Simulation summary

[GGA-PBEsol] InAl2PAs2 (P3m1) (remark: doubtful): electron effective mass = 0.34 electron masses
[GGA-PBEsol] Hf4SiGe3S4 (I-42m): volume = 16.7 Å³ per atom
[GGA-PBEsol] wurtzite ZnO (P63mc), +2.4% biaxial strain in the (0001) plane: lowest optical phonon at the zone centre (negative if imaginary) = 92.12 cm⁻¹, mean lattice thermal conductivity at 300 K = 43.89 W/(m K), lattice thermal conductivity across the c axis at 300 K = 43.64 W/(m K), lattice thermal conductivity along the c axis at 300 K = 44.40 W/(m K), mean lattice thermal conductivity at 300 K with a single isotope of each element = 47.75 W/(m K); vs experimental value: unstrained ZnO (P63mc): thermal conductivity 54 W/(m K) (300 K, handbook value), thermal conductivity 54 W/(m K) (single crystal, along c, 300 K); unstrained ZnO (wurtzite, P63mc): thermal conductivity 60 W/(m K) (in the basal plane)
[optB88-vdW] AgMgPdSn (F-43m): density of states within about 0.2 eV of the Fermi level = 0.266 states/eV per atom, mean Fermi velocity = 10.21 10⁵ m/s